First-principles data

Within HSE06 hybrid DFT, Li5ReN4 (Pmmn, No. 59) is found to have a calculated bandgap energy of 4.1 eV.
Within r2SCAN meta-GGA, LiMgAgC4 (Cm, No. 8) is found to have a calculated bandgap energy of 2.3 eV.
Within r2SCAN meta-GGA, CaHg2 (I4/mmm, No. 139) is found to have a calculated bandgap energy of 0.0 eV.
L12 Co3Pt was studied in r2SCAN meta-GGA, where its calculated bandgap energy equals 0.0 eV.
In2TeS (R3m, No. 160) was studied in HSE06 hybrid DFT, where its calculated bandgap energy equals 1.1 eV.
Within GGA-PBE, MgCrF6 (R-3) is found to have a calculated bandgap energy of 0.0 eV.
Li4Sn3Se5 (R-3m, No. 166) was studied in HSEsol, where its calculated bandgap energy equals 0.5 eV.
NaAlSe2 (I-42d, No. 122) was studied in HSE06 hybrid DFT, where its calculated bandgap energy equals 3.7 eV.
TlAlTi2O6 (Immm, No. 71) was studied in r²SCAN+rVV10, where its calculated bandgap energy equals 3.3 eV.
Within HSE06 hybrid DFT, CaBeSiO4 (I-4) is found to have a calculated bandgap energy of 7.3 eV.
YZr3S6 (P6322, No. 182) was studied in GGA-PBE, where its calculated bandgap energy equals 0.0 eV.
Mg3Mn5O12 (P1, No. 1) was studied in GGA-PBE, where its calculated bandgap energy equals 0.6 eV.
K2Ba2OTe2 (I4/mmm, No. 139) was studied in HSE06 hybrid DFT, where its calculated bandgap energy equals 2.6 eV.
CeOF2 (Pnma, No. 62) was studied in r2SCAN meta-GGA, where its calculated bandgap energy equals 2.3 eV.
Sr4Bi2O (I4mm, No. 107) was studied in HSE06 with spin-orbit coupling, where its calculated bandgap energy equals 0.9 eV.
Within r²SCAN+rVV10, ClOF3 (P21/c) is found to have a calculated bandgap energy of 4.3 eV.
Within HSE06 hybrid DFT, LiOH (P4/nmm) is found to have a calculated bandgap energy of 6.0 eV.
Within DD-r²SCANH with spin-orbit coupling, Li2MgHfO4 (I-4m2, No. 119) is found to have a calculated bandgap energy of 6.6 eV.
Within r2SCAN meta-GGA, ReTcO4 (P2/c, No. 13) is found to have a calculated bandgap energy of 0.0 eV.
Experimentally, AgHgAsS3 (Cc) has a band gap of 1.9 eV (powder). Within HSE06 hybrid DFT, laffittite (AgHgAsS3) is found to have a calculated bandgap energy of 2.0 eV.
Measurements on SbSeI (Pnma) find an optical gap of 1.63 eV (optical absorption). SbSeI (R-3m, No. 166) was studied in HSE06 hybrid DFT, where its calculated bandgap energy equals 1.1 eV.
RbK4Cl5 (C2/m, No. 12) was studied in r²SCAN+rVV10, where its calculated bandgap energy equals 5.1 eV.
BiAl2I7 (P21/m) was studied in r²SCAN+D4, where its calculated bandgap energy equals 1.1 eV.
Ti3W2O11Cl2 (P21, No. 4) was studied in r²SCAN+rVV10, where its calculated bandgap energy equals 1.4 eV.
CsPF6 (P63/mmc) was studied in HSE06 hybrid DFT, where its calculated bandgap energy equals 9.9 eV.
When Ag3PS4 (Pmn21) is measured, the band gap is 2.43 eV (powder, diffuse reflectance). Ag3PS4 (C2, No. 5) was studied in r²SCAN+rVV10, where its calculated bandgap energy equals 1.7 eV.
NaTlO (P63mc) was studied in r2SCAN meta-GGA, where its calculated bandgap energy equals 1.3 eV.
Experiment gives KFeS2 (C2/c) a band gap of 0.35 eV. KFeS2 (C2/c, No. 15) was studied in r2SCAN meta-GGA, where its calculated bandgap energy equals 1.3 eV.
YBiTe3 (P21/m, No. 11) was studied in HSE06 hybrid DFT, where its calculated bandgap energy equals 0.4 eV.
Within r2SCAN meta-GGA, RhRuO4 (P21/c, No. 14) is found to have a calculated bandgap energy of 0.0 eV.
In the lab, Ba3V2O8 (R-3m) shows a band gap of 3.57 eV (powder, UV-vis diffuse reflectance). Within r2SCAN meta-GGA, Ba3V2O8 (R-3m, No. 166) is found to have a calculated bandgap energy of 4.2 eV.
K2SnAs2 (Ibam, No. 72) was studied in HSE06 hybrid DFT, where its calculated bandgap energy equals 1.7 eV.